Computed values

## VLaO$_4$ (I4$_1$/a)
MACE-MPA-0 (machine-learned potential) results
remark: without LO-TO splitting
highest-frequency Γ mode without LO–TO splitting: 800 cm-1
experiment: VLaO4 (monazite, P21/c): highest zone-centre phonon 881 cm⁻¹ (infrared)

## NbNS (P2$_1$/c)
DFT (PBEsol) results
volume per atom: 13.6 Å^3/atom

## ZnSrSi$_3$ (I4mm)
hybrid DFT (HSE06) results
volume per atom: 19.4 Å^3/atom

## Ca2GeSiN4 (I-4)
DFT (r2SCAN) results
volume per atom: 12.6 Å^3/atom

## ZnPb$_2$SeTe$_2$ (I$\bar{4}$m2)
DFT-LDA results
ΔH$_f$: -0.18 eV/atom

## Ag$_3$PdHf$_2$ (P4mm)
r²SCAN+D3(BJ)+SOC results
volume per atom: 17.6 Å^3/atom

## MgCs$_2$BrClI$_2$ (Immm)
DFT (PBEsol) results
θ$_D$^el: 118.2 K

## Al$_4$GaN$_2$As$_3$ (R3m)
r²SCAN+SOC results
volume per atom: 17.5 Å^3/atom

## orthorhombic perovskite NbKO$_3$, -1.2% biaxial strain in the (001) plane
DFT (r2SCAN) results
total energy per atom referenced to zero strain: 4.114 meV per atom
average in-plane stress (σ$_{xx}$ + σ$_{yy}$)/2 (tensile > 0): -4.278 GPa

## NbMo$_2$Si$_2$ (P4/mbm)
SevenNet-l3i5 (machine-learned potential) results
lowest zone-centre optic mode frequency (negative when imaginary): 52.13 cm-1

## TiScBa$_2$O$_6$ (Fm$\bar{3}$m), on the lattice of Ba2ScSnO6
OFR2 results
electronic DOS in a window of about ±0.2 eV centered on the Fermi energy: 0.677 states/eV per atom

## RbNa$_2$PS$_4$ (I$\bar{4}$2m)
DD-RSH-CAM results
computed minimum direct energy gap: 5.116 eV

## In$_2$BiCsBr$_6$ (R3)
DFT (PBEsol) results
volume per atom: 40.1 Å^3/atom

## Cs2AgBr (P4/mmm), on the lattice of Cs2AgI
hybrid DFT (HSE06) results
mean NN distance: 3.964 angstrom
average of the 8 shortest interatomic distances from the Br site: 3.921 angstrom

## LaSi$_2$ (P6/mmm)
DFT (r2SCAN) results
electronic DOS in a window of about ±0.4 eV centered on the Fermi energy: 0.591 states/eV per atom
intraband plasma frequency ω$_p$ (isotropic average): 6.169 eV
unscreened plasma energy in the basal plane: 6.915 eV
Drude plasma frequency for light polarized along c: 4.304 eV
orientationally averaged ρλ figure of merit: 9.123 10⁻¹⁶ Ω m²
(ρλ)_ab: 7.429 10⁻¹⁶ Ω m²

## AlKH$_2$ (Cmcm)
WC results
volume per atom: 18.8 Å^3/atom